{"formula": "Ti5Si4", "sg": "P41212", "measured": "formation enthalpy -683 kJ/mol (mass spectrometry)", "xc": "RPBE//rev-vdW-DF2", "formation energy [eV atom⁻¹]": -0.77}
{"formula": "monoclinic Al9Rh2", "sg": "P2_1/c", "xc": "rev-vdW-DF2", "formation energy [eV atom⁻¹]": -0.50}
{"formula": "monoclinic Cl5Ta", "sg": "C2/m", "measured": "formation enthalpy -859 kJ/mol (monoclinic, 298 K)", "xc": "optB88-vdW//rev-vdW-DF2", "remark": "not checked against measurements; has imaginary modes", "formation energy [eV atom⁻¹]": -1.60}
{"formula": "tetragonal Al3Ru2", "sg": "I4/mmm", "xc": "r2SCAN", "formation energy [eV atom⁻¹]": -0.78}
{"formula": "orthorhombic Co2Si", "sg": "Pnma", "measured": "formation enthalpy -117.2 kJ/mol (298 K)", "xc": "r2SCAN+rVV10//rev-vdW-DF2", "formation energy [eV atom⁻¹]": -0.35}
{"formula": "orthorhombic F4Ti", "sg": "Pnma", "measured": "formation enthalpy -1650.1 kJ/mol (298 K)", "xc": "optB88-vdW//rev-vdW-DF2", "remark": "not checked against measurements; has imaginary modes", "formation energy [eV atom⁻¹]": -3.52}
{"formula": "rhombohedral Br3Ti", "sg": "R-3", "xc": "RPBE//rev-vdW-DF2", "remark": "not checked against measurements; has imaginary modes; open d shells are described poorly without a U", "formation energy (from solid Ti and Br₂ gas) [eV atom⁻¹]": -1.18}
{"formula": "HfI4", "sg": "C2/c", "xc": "rev-vdW-DF2", "remark": "not checked against measurements; has imaginary modes", "formation energy (from solid Hf and I₂ gas) [eV atom⁻¹]": -1.21}